DFT results

2H-SiC [P63mc] was studied in PBE+D4, where its volume equals 10.3 Å³/atom. When SiC (P63mc) is measured, the volume is 10.34 Å³/atom (diffraction).
Within r2SCAN+rVV10, ordered Zr₀.₅Ti₀.₅S₂ [P4/nbm] (starting space group: Pban) is found to have a formation energy from the elements of -1.50 eV/atom.